First-principles data

Tersoff (force field) run on silicon carbide [#58] finished: V/N = 10.4 Å3/atom; vs measured: SiC (R3m): volume = 10.36 Å³/atom (diffraction)
HSE06 run on CaMgSb [#139] finished: V/N = 26.8 Å3/atom
PBEsol run on GaAl3N4 [R-3m], -0.75% uniaxial strain along [1-100] finished: V/N = 8.5 Å3/atom
r2SCAN+D3(BJ)-ATM run on BrINbO [#1] finished: V/N = 25.8 Å3/atom
TM run on Nb3Ni [#223] finished: V/N = 16.1 Å3/atom
r²SCAN run on Co2SnZn [#225], biaxial ε∥ = +2.4%, (110) plane finished: V/N = 13.6 Å3/atom
PBEsol run on ZrPt2Zn [P4/mmm] finished: V/N = 16.0 Å3/atom
HISS+SOC run on AlInTe4Zn [#82] finished: V/N = 32.4 Å3/atom
r²SCAN run on Al2As5In4N [#6] finished: V/N = 24.1 Å3/atom
optB88-vdW run on ordered Mg0.5Zn0.5O [#123], superlattice, 1/1 stacking finished: V/N = 9.9 Å3/atom
optB86b-vdW run on Cu4RhZn [#216] finished: V/N = 12.6 Å3/atom
SevenNet-0 (machine-learned potential) run on Mn2Nb3Pd [#123] finished: V/N = 15.4 Å3/atom
r2SCAN+D3(BJ)-ATM run on FrNbS4Tl2 [#121] finished: V/N = 31.8 Å3/atom
SCAN run on NbIr3 [Pm-3m], +3% uniaxial strain along [111] finished: V/N = 14.6 Å3/atom; vs measured: unstrained NbIr3 (Pm-3m): volume = 14.75 Å³/atom (diffraction)
SCAN run on Sr2CaS3 [P-3m1] finished: V/N = 26.0 Å3/atom
GFN1-xTB (tight binding) run on NbTi3C4 [Cmmm] finished: V/N = 9.3 Å3/atom
WC run on AuIn3Sb4 [#121] finished: V/N = 33.8 Å3/atom
MACE-MPA-0 (machine-learned potential) run on CMgScSnTi [#47], uniaxial strain ∥ [010]: +0.75% finished: V/N = 17.0 Å3/atom
PET-MAD-S 1.6 (machine-learned potential) run on AgNaSe [#194] finished: V/N = 22.5 Å3/atom
r²SCAN run on Ag2BaSe2 [#141] finished: V/N = 29.7 Å3/atom
r²SCAN run on Rh2PdAl [I4/mmm] finished: V/N = 14.0 Å3/atom
rVV10 run on trigonal GST-147 finished: V/N = 33.1 Å3/atom
optPBE-vdW run on Co2MoTa2V [#12] finished: V/N = 14.4 Å3/atom
HSE06 run on Ba2CoO2Se2Zn [#156] (remark: not the ground state) finished: V/N = 23.0 Å3/atom